Computed values

Crystal & Symmetry & measured & Theory & Elastic constant C33 [GPa] & Elastic constant C44 [GPa] & Elastic constant C66 [GPa] \\
\hline
delta-tungsten monocarbide & - & C33 972 GPa (single crystal, ultrasonic pulse-echo), C44 328 GPa (single crystal, ultrasonic pulse-echo) & r²SCANh & 1042 & 332 & 258 \\
diaspore (aluminium oxide hydroxide) & Pnma, #62 & - & rev-vdW-DF2 & 261 & 93.4 & 125 \\
elemental ruthenium & - & C33 624.2 GPa (hcp, single crystal, 298 K, adiabatic), C44 180.6 GPa (hcp, single crystal, 298 K, adiabatic), C66 187.5 GPa (hcp, 300 K) & r²SCAN+D4 & 705 & 201 & 209 \\
rock-salt rubidium bromide & - & C44 3.86 GPa (single crystal, 220 K) & optB86b-vdW & 38.5 & 3.5 & 3.5 \\
CsCl-type nickel monoaluminide & - & C44 116.8 GPa (single crystal) & r²SCAN0 & 273 & 128 & 128 \\
strontium & Fm-3m, #225 & C44 9.9 GPa (from measured phonon spectra) & hybrid DFT (HSE06) & 14.5 & 6.9 & 6.9 \\
yttrium barium cuprate & Pmmm, #47 & - & RPBE & 95.8 & 42.2 & 74.4 \\
rock-salt yttrium monosulphide & - & C44 30 GPa & vdW-DF2 & 194 & 19.6 & 19.6 \\
delta-dinickel silicide & - & - & rev-vdW-DF2 & 332 & 51.3 & 64.9 \\
dwornikite (NiSO4·H2O) & - & - & PBE+U & 86.0 & 31.7 & 32.0 \\
B2 TiNi & Pm-3m & C44 40 GPa (B2) & vdW-DF3-opt2 & 187 & 47.8 & 47.8 \\
Ta4AlC3 & P63/mmc, #194 & - & optB86b-vdW & 423 & 145 & 164 \\
aluminium antimonide & - & C44 41.5 GPa (300 K) & vdW-DF3-opt2 & 78.3 & 37.6 & 37.6 \\
beta′-CuZn & - & C44 82 GPa (B2, single crystal, 298 K) & rev-vdW-DF2 & 128 & 83.3 & 83.3 \\
wurtzite zinc monosulfide & - & C33 140 GPa (single crystal, ultrasonic), C44 28.6 GPa, C66 32.4 GPa & DFT (LDA) & 164 & 30.6 & 36.1 \\
B2 caesium chloride & - & C44 8.04 GPa (CsCl type, single crystal, 298 K, adiabatic) & rVV10 & 40.5 & 11.1 & 11.1 \\
sillenite-type bismuth silicon oxide & - & C44 25 GPa (cubic, single crystal) & r²SCAN+D4 & 138 & 25.7 & 25.7 \\
Mn5Si3-type pentatitanium trisilicide & - & C33 268 GPa (hexagonal Ti5Si3, 298 K), C44 93 GPa (hexagonal Ti5Si3, 298 K), C66 89.3 GPa (single crystal, rectangular parallelepiped resonance) & hybrid DFT (HSE06) & 314 & 110 & 99.0 \\
CaCu5-type LaNi5 & P6/mmm & C33 230 GPa (hexagonal), C44 59.9 GPa (hexagonal) & RPBE & 238 & 57.9 & 44.4 \\
xenotime terbium(III) phosphate & - & - & DFT (r2SCAN) & 380 & 74.4 & 16.5 \\
rock-salt EuSe & Fm-3m & C44 22.8 GPa (NaCl type, single crystal) & rev-vdW-DF2 & 132 & 22.6 & 22.6 \\
zinc-blende CdSe & F-43m & - & revPBE & 52.2 & 21.2 & 21.2 \\
filled skutterudite PrFe4P12 & - & - & revTPSS & 350 & 117 & 117 \\
portlandite (calcium dihydroxide) & - & C33 33.6 GPa (portlandite, single crystal, Brillouin spectroscopy), C44 12 GPa (single crystal, Brillouin scattering), C66 35 GPa (portlandite, single crystal, Brillouin spectroscopy) & RPBE & 4.2 & 3.8 & 28.3 \\